First-principles data

In the lab, AgCNS (C2/c) shows a = 8.774, b = 7.972, c = 8.182 Å (X-ray diffraction, on the paper's own axes). In the lab, unstrained AgCNS (C2/c) shows a density of 3.746 g/cm³.
Q: What does DFT-r2SCAN give for monoclinic AgCNS (-1.5% uniaxial strain parallel to [100])?
A: The lattice constant a is 8.532 Å, the lattice constant b is 8.142 Å, the lattice constant c is 8.205 Å, the density is 3.875 g/cm³, the mean distance to the nearest neighbour is 1.525 Å and the shortest distance from S to its first shell of neighbours is 1.638 Å.